First-principles data

crystal & symmetry & system & method & remark & result & experiment \\
\hline
hafnium palladium silicide HfPd$_{5}$Si & Cmmm & - & HSE12 & - & theoretical electronic band gap 0.00 eV & - \\
intermetallic MoFePtNi & - & (100) slab, roughly 7 Å in thickness, outermost Fe sites occupied by Mn & DFT (PBEsol) & - & WF 4.64 eV & - \\
hP12-WB2 & P63/mmc & F substituting for B (site 3 of 3), 1 in 32 & HSE06 hybrid DFT & - & density of states within about 0.4 eV of the Fermi energy 0.212 states/eV per atom & - \\
Heusler ScPd2Al & Fm-3m & - & HSE06 hybrid DFT & - & theoretical electronic band gap 0.00 eV & - \\
ZrTi3W2Si4 & Amm2 & - & PET-OMAD-S (machine-learned potential) & - & transverse sound velocity v$_{t}$ of the polycrystalline aggregate 3.755 km s⁻¹; Debye temperature (elastic) 502.7 K & - \\
A15 triniobium aluminide & - & Ga-for-Al substitution (GaAl), 12.5% Ga-doped & rVV10 & doubtful: the cells may differ in a second way, such as a distortion that only some of them made, so their differences needn't come from the stated change & density of states within about 0.4 eV of the Fermi energy 1.259 states/eV per atom & - \\
ilmenite-type calcium stannate & - & Au-for-Sn substitution (AuSn), 25% Au-doped & RS-DDH & - & theoretical widest band gap in the vicinity of the Fermi level 2.922 eV; theoretical HOMO-LUMO energy gap ΔE$_{HL}$ 2.922 eV; net spin magnetization integrated over the cell 1 μB; maximum spin magnetic moment on a single atom 0.371 μB & undoped CaSnO3 (R-3): band gap 4.4 eV (powder, optical absorption) \\
intermetallic Ta$_{15}$PbW$_{16}$ & I4mm & - & r2SCAN meta-GGA & - & length of lattice vector a 9.089 angstrom; cell length c 13.17 angstrom & - \\
Co$_{5}$B$_{2}$Si & Fmmm & neutral B-on-Si antisite defect (BSi), pure-element reservoirs, 32-atom supercell & r2SCAN meta-GGA & - & E$_{f}$ 1.07 eV & - \\
titanium indium sulfide Ti$_{2}$InS & R3m & - & DFT (PBEsol) & - & length of lattice vector a 3.339 angstrom; cell length c 21.38 angstrom; density 5.853 g/cc; avg. NN distance r$_{NN}$ 2.485 angstrom; minimum atomic pair distance r$_{min}$ 2.329 angstrom & - \\
HfZrSnS2Se4 & Cm & - & r2SCAN+D3(BJ) & - & average distance from Hf to its 6 nearest neighbors 2.633 angstrom; average distance from Zr to its 6 nearest neighbors 2.657 angstrom & - \\
YGaGe & P3m1 & (11-20) surface, 10.3 Å film & r2SCAN+D3(BJ)-ATM & doubtful: the cells may differ in a second way, such as a distortion that only some of them made, so their differences needn't come from the stated change & specific surface energy 1.08 J/m^2 & - \\
Zn$_{4}$Ir$_{4}$Y$_{3}$LaCa$_{4}$ & C2 & - & DFT (PBEsol) & - & density of states within about 0.4 eV of the Fermi energy 0.628 states/eV per atom; mixing enthalpy with respect to Amm2 CaLaIrZn and Amm2 CaYIrZn 0.387 meV atom⁻¹ & - \\
Sc2Rh4Pt2B & I4/mmm & - & SevenNet-0 (machine-learned potential) & - & bulk elastic modulus 185 GPa & - \\
intermetallic YPd$_{2}$Ga(100) surface & Pnma & 7.3 Å slab & r2SCAN meta-GGA & - & WF 4.30 eV & - \\
hexagonal tungsten disilicide & - & Ru-for-Si substitution (RuSi), 16.7% Ru-doped & r2SCAN meta-GGA & - & length of lattice vector a 4.648 angstrom; cell length c 6.591 angstrom; avg. dopant–NN distance (10 neighbors) 2.652 angstrom; relative change in volume per atom 2.889 % & - \\
intermetallic Hf$_{3}$Fe$_{8}$Ga & Cm & neutral Ga-on-Fe antisite defect (GaFe) (site 4 of 4), pure-element reservoirs, 36-atom supercell & MACE-MPA-0 (machine-learned potential) & - & E$_{f}$ -0.22 eV & - \\
4H-SiC & P63mc & W substituting for Si (site 1 of 2), 1 in 16 & r2SCAN meta-GGA & doubtful & maximum spin magnetic moment on a single atom 0.909 μB & - \\
VO2 & Cmcm & (100) surface, 8.4 Å film & HSE06 hybrid DFT & doubtful & CBM depth below vacuum 4.97 eV & - \\
intermetallic MoRu$_{2}$Al & P4/mmm & - & DFT (PBEsol) & - & C13 216.2 GPa; C33 362.0 GPa; C44 167.4 GPa; ν$_{VRH}$ 0.288; isotropic aggregate V$_{P}$ 6.666 km s⁻¹; transverse sound velocity v$_{t}$ of the polycrystalline aggregate 3.640 km s⁻¹ & - \\
CaAl2Te4 & I422 & (100) surface, 4.0 Å film & mTASK & - & CBM depth below vacuum 2.06 eV & - \\
intermetallic CrCo$_{2}$Zn$_{2}$ & I4/mmm & neutral Cr-on-Zn antisite defect (CrZn), pure-element reservoirs, 25-atom supercell & DFT (PBEsol) & - & E$_{f}$ 1.03 eV & - \\
scandium aluminum germanide ScAlGe & P4/nmm & (100) surface, 15.4 Å slab & PET-MAD-S 1.6 (machine-learned potential) & - & specific surface energy 1.25 J/m^2 & - \\
Al$_{4}$In$_{3}$As$_{4}$Sb$_{3}$ & Cm & neutral In-on-Sb antisite defect (InSb) (site 1 of 3), pure-element reservoirs, 42-atom supercell & MS0 & doubtful: it includes the strain energy of another functional's geometry & E$_{f}$ 2.13 eV & - \\
zirconium mercury sulfide ZrHgS$_{2}$ & R$\bar{3}$m & - & r2SCAN meta-GGA & - & hole effective mass (harmonic mean over directions) 0.942 mₑ & - \\
ZnGeSbP & I2$_{1}$2$_{1}$2$_{1}$ & - & DFT (PBEsol) & - & volume 23.6 Å³ per atom & - \\
intermetallic Y$_{5}$GaAl$_{4}$ & P4/mmm & - & HISS & - & density of states within about 0.2 eV of the Fermi energy 0.296 states/eV per atom & - \\
cubic perovskite NbBaO$_{3}$ & - & Al-for-Nb substitution (AlNb), 1 out of 7 & DFT (PBEsol) & - & substitutional energy -0.63 eV & - \\
Al$_{3}$Au$_{2}$NiZrSc$_{2}$(010) surface & Amm2 & 6.2 Å slab & r2SCAN+rVV10 & - & density of states within about 0.2 eV of the Fermi energy 0.902 states/eV per atom & - \\
BaPd2InAl & P4/nmm & (100) surface, 9.1 Å film & DFT (PBEsol) & - & density of states within about 0.2 eV of the Fermi energy 0.622 states/eV per atom & - \\
titanium tin tantalum sulfide TiSnTaS$_{6}$ & Cm & nanosheet, 1-layer & BEEF-vdW & - & density of states within about 0.2 eV of the Fermi energy 0.312 states/eV per atom & - \\
indium ruthenium antimonide In$_{15}$RuSb$_{16}$ & I$\bar{4}$3m & - & r2SCAN meta-GGA & - & maximum spin magnetic moment on a single atom 0.628 μB & - \\